First-principles data

According to r²SCAN+rVV10, ordered CaSe0.75S0.25 (P2/c) has a theoretical smallest direct band-gap energy Eg,dir of 2.48 eV.

According to HSE06, Y2Ge2O7 (C2/m) has a theoretical smallest direct band-gap energy Eg,dir of 5.90 eV and a theoretical band gap including spin-orbit coupling of 5.90 eV.

At the HSE06 level, KNpN2 (C2/m) shows a theoretical smallest direct band-gap energy Eg,dir of 2.95 eV.

At the HSE06 level, Sr2GeSe4 (P21) shows a theoretical smallest direct band-gap energy Eg,dir of 2.60 eV and a theoretical band gap including spin-orbit coupling of 2.53 eV. In the lab, Sr2GeSe4 (Ama2) shows a band gap of 2.0 eV (optical).

According to r2SCAN, Eu4CaF10 (Immm) has a theoretical smallest direct band-gap energy Eg,dir of 0.18 eV.

According to HSE06, C2H6Br2SSe (P21/c) has a theoretical smallest direct band-gap energy Eg,dir of 3.30 eV and a theoretical band gap including spin-orbit coupling of 3.28 eV.

According to HSE06, TaPr3O7 (Cmcm) (remark: 4f levels left out) has a theoretical smallest direct band-gap energy Eg,dir of 4.97 eV, a theoretical band gap including spin-orbit coupling of 4.91 eV and a theoretical smallest direct gap including spin–orbit coupling (SOC) of 4.91 eV.

At the GW (G0W0@r²SCAN) level, Ca5Si2N6 (C2/m) shows a theoretical smallest direct band-gap energy Eg,dir of 4.36 eV, a QP weight at the VBM of 0.77 and a CBM quasiparticle weight Z of 0.82.

According to HSE06, ordered BaTe0.8S0.2 (Immm) has a theoretical smallest direct band-gap energy Eg,dir of 2.41 eV, a theoretical band gap including spin-orbit coupling of 2.04 eV and a theoretical smallest direct gap including spin–orbit coupling (SOC) of 2.22 eV.

According to HSE06, Li3Np2TiS6 (C2/m) has a theoretical smallest direct band-gap energy Eg,dir of 1.28 eV.

At the HSE06 level, FeSr3N3 (Cmcm) shows a theoretical smallest direct band-gap energy Eg,dir of 1.36 eV.

According to HSE06, NaAgPo (P4/nmm) has a theoretical smallest direct band-gap energy Eg,dir of 0.27 eV and a theoretical band gap including spin-orbit coupling of 0.00 eV.

According to HSE06, C12H34Cl2N2O2 (P-1) has a theoretical smallest direct band-gap energy Eg,dir of 7.13 eV and a theoretical band gap including spin-orbit coupling of 7.03 eV.

According to HSE06, Na2BaH4 (Cmcm) has a theoretical smallest direct band-gap energy Eg,dir of 3.92 eV and a theoretical band gap including spin-orbit coupling of 3.90 eV.

At the HSE06 level, U2CaRa3O9 (P-3m1) shows a theoretical smallest direct band-gap energy Eg,dir of 3.90 eV.

At the r2SCAN level, InLiKF5 (C2/c) shows a theoretical smallest direct band-gap energy Eg,dir of 6.10 eV.